DFT results

Measurements on CdGa2Se4 (I-4) find a volume of 25.28 Å³/atom (diffraction). LDA gives defect chalcopyrite CdGa$_{2}$Se$_{4}$ a mean atomic volume of 24 Å^3/atom. PW91 predicts that cubic Rb$_{2}$Se has an electron effective mass m* of 0.33 m₀. In the lab, unstrained ZnO (wurtzite, P63mc) shows a hole mass of 0.59 m_e (single value). r2SCAN predicts that ZnO (No. 216) (-2.4% uniaxial strain along [110]) has a harmonic average of the effective mass of holes over crystal directions of 0.508 m₀, an E(ε) − E(0) of 2.548 meV atom⁻¹ and a tension-positive uniaxial stress of -2.946 GPa. In the lab, AlSb (F-43m) shows a volume of 28.86 Å³/atom (diffraction). PET-MAD-S 1.6+D3(BJ) (machine-learned potential) gives AlSb a mean atomic volume of 29 Å^3/atom. Experimentally, BN (hexagonal (h-BN), P63/mmc) has a smallest direct gap of 6.4 eV (film, 300 K, photocurrent spectroscopy). HSE06@PBE predicts that BN (Fmm2) (at 1 GPa) has a calculated E$_{g}$ (direct) of 5.905 eV. PET-MAD-S 1.6 (machine-learned potential) gives HfZrTi$_{2}$N$_{4}$ (No. 119) an elastic stiffness constant C$_{44}$ of 105.1 GPa, a Hill-averaged Poisson ratio of 0.250, a v$_{L}$ (polycrystal) of 7.225 km/s, a transverse elastic wave velocity in the polycrystal of 4.171 km/s and a θ$_{D}$ from elastic constants of 623.4 K. PBEsol gives B2 ZrRu (Pm-3m) an elastic stiffness constant C$_{44}$ of 67.83 GPa, a Drude plasma energy ħω_p averaged over directions of 4.962 eV, a ⟨ρλ⟩ (orientational average) of 15.69 10⁻¹⁶ Ω m², a Hill-averaged Poisson ratio of 0.313, a v$_{L}$ (polycrystal) of 5.745 km/s and a transverse elastic wave velocity in the polycrystal of 2.996 km/s. PET-MAD-S 1.6 (machine-learned potential) gives TiNbWAl$_{5}$ (No. 123) a heat of formation of -0.3 eV per atom. In the lab, Mo3Al (Pm-3n) shows a density of 8.619 g/cm³ (X-ray) and a = 4.95 Å (A15). PBEsol predicts that A15 Mo$_{3}$Al has a ρ of 8.777 g/cm3, an average distance from each atom to its closest neighbor of 2.533 Å, a unit cell dimension a of 4.920 Å and a mean bond length between the Al site and its 12 nearest neighbours of 2.751 Å. r2SCAN gives AlBPSb (No. 156) a mean atomic volume of 19 Å^3/atom. PBEsol predicts that CaGaSiH (P3m1) (-3% biaxial strain in the (0001) plane) (remark: doubtful) has an average distance from each atom to its closest neighbor of 2.035 Å and a strain along the (0001) plane normal of 2.200 %. TPSS gives tetragonal SrC2 (I4/mmm) a calculated E$_{g}$ (direct) of 2.610 eV. PBEsol gives γ-CuTi-type TiAg a ρ$_{0λ}$ within the basal plane of 16.45 10⁻¹⁶ Ω m² and a ρ$_{0λ}$ along c of 20.28 10⁻¹⁶ Ω m². Measurements on BP (F-43m) find a volume of 11.77 Å³/atom (diffraction). WC predicts that zinc-blende BP (F-43m) has a mean atomic volume of 12 Å^3/atom. PBE+D4 gives Ca$_{3}$NSb (No. 221) a harmonic average of the effective mass of holes over crystal directions of 0.143 m₀. SCAN gives PtCu (No. 194) a heat of formation of 0.3 eV per atom.